Calculated properties

| Compound | Space group | System | Theory | Result | expt. |
|---|---|---|---|---|---|
| Ta5Ru6Cu | Immm | (001) surface, 6.6 Å film | PBEsol | specific surface energy 2.81 J m⁻² | - |
| CoPt₂Cu | - | film, in (110) orientation,, approximately 8 Å thick, with Rh on the outermost Co sites | PBEsol | electron work function 5.32 eV | - |
| monoclinic LaNbO₄ | - | In replacing Nb (In_Nb), site fraction 1/4 | HSE06 | computed largest energy gap near the Fermi level 3.272 eV; computed energy separation between the highest filled and lowest empty states 1.927 eV; total magnetization of the cell 2 Bohr magnetons; maximum atom-resolved spin moment 0.832 Bohr magnetons | LaNbO4 (C2/c): optical gap 4.35 eV (from a fit that allows for excitons, at an unstated temperature, by diffuse reflectance, on a powder) |
| rhombohedral SnGeO₃ | R-3 | freestanding sheet, 1L nanosheet | vdW-DF | computed bandgap 3.89 eV | - |
| orthorhombic V₃AsN | Cmcm | - | mBEEF | electronic density of states near the Fermi level (within about 0.4 eV) 0.810 states/eV per atom | - |
| hexagonal Ti₅Si₃ | P6₃/mcm | - | r2SCAN | electronic density of states near the Fermi level (within about 0.4 eV) 0.640 states/eV per atom | - |
| rhombohedral Ag₄Al₃(11-20) surface | R3m | film thickness 5.8 Å | HSE06 | computed bandgap 0.00 eV | - |
| orthorhombic Ag₂ZnF₅ | Cmcm | - | PBEsol | cell volume per atom 15.4 Å³/atom | - |